formula, symmetry, case, method, remark, result, observed
AlGaP2, Cm, -, PET-MAD-S 1.6 (machine-learned potential), -, mean atomic volume 20.4 Å3/atom, -
AuCuSn2, Imm2, "(010) surface, 5.2 Å slab", DFT-PBEsol, -, avg. NN distance rNN 2.640 Å; slab thickness d between the centres of the outermost atoms 4.716 Å; minimum nearest-neighbour distance 2.414 Å, -
Cu2Cd5, P6_3/mmc, -, vdW-DF, -, density of electronic states g(E) within roughly 0.4 eV on either side of the Fermi level 0.251 states/eV per atom, -
Ni, Fm-3m, -, DFT-PBE, -, density of electronic states g(E) within roughly 0.4 eV on either side of the Fermi level 1.533 states/eV per atom; spin polarization near EF -71.62 %; maximum atom-resolved spin moment 0.691 μ_B, "ordered moment = 0.62 μB (for Ni, neutron scattering)"
KNaLa2Sn4O12, Pmm2, -, DFT-PBE, -, mean interatomic distance between sodium and its 12 nearest neighbouring atoms 3.029 Å, -
TiMoTe4, P-6m2, "vanadium-for-Ti substitution, doped with 25% vanadium", DFT-HSE06, -, net magnetic moment of the simulation cell (spin only) 1.205 μ_B; maximum atom-resolved spin moment 1.627 μ_B, -
orthorhombic Ag3Sn, -, "(100) surface, 9.5 Å slab", DFT-PBEsol, -, γ_surf 0.75 J/m², -
Bi2Te3, R-3m, "two-dimensional structure, 1L", PBE+D3(BJ), -, electron affinity χ 4.29 eV, Bi2Te3 (R-3m): electron affinity = 5.2 eV
CuAl2-type Ta2Ni, I4/mcm, "(101) surface, 7.7 Å film", DFT-PBE, -, WF 4.29 eV, -
full-Heusler TiRu2Al, -, "(110) surface, 8.5 Å slab", optB88-vdW, -, WF 4.53 eV, -
Bi2O2Se, I4/mmm, "(101) surface, 3.7 Å film", HSE06@PBE, -, calculated smallest direct gap 2.652 eV, -
Li4Ge2Se5S, P1, -, DFT-r2SCAN, doubtful: it includes the strain energy of another functional's geometry, formation energy -0.92 eV per atom, -
SnSiO4, P2_12_12, "(010) surface, 4.9 Å slab", DFT (LDA), -, valence band maximum below the vacuum level 8.36 eV, -
FeSnAs, Pmn2_1, "(100) surface, 6.0 Å slab", revPBE, doubtful, γ_surf 0.98 J/m², -
rock-salt MnO, Fm-3m, "(001) surface, 10.8 Å film", PBE+U, not the ground state; doubtful: it includes the strain energy of another functional's geometry, γ_surf 0.04 J/m², -
NiS, R-3m, "Cu-for-Ni substitution, 1/14 substitution", DFT-PBE, -, density of electronic states g(E) within roughly 0.4 eV on either side of the Fermi level 0.650 states/eV per atom; spin polarization near EF 0.42 %; net magnetic moment of the simulation cell (spin only) 0.297 μ_B; maximum atom-resolved spin moment 0.372 μ_B, -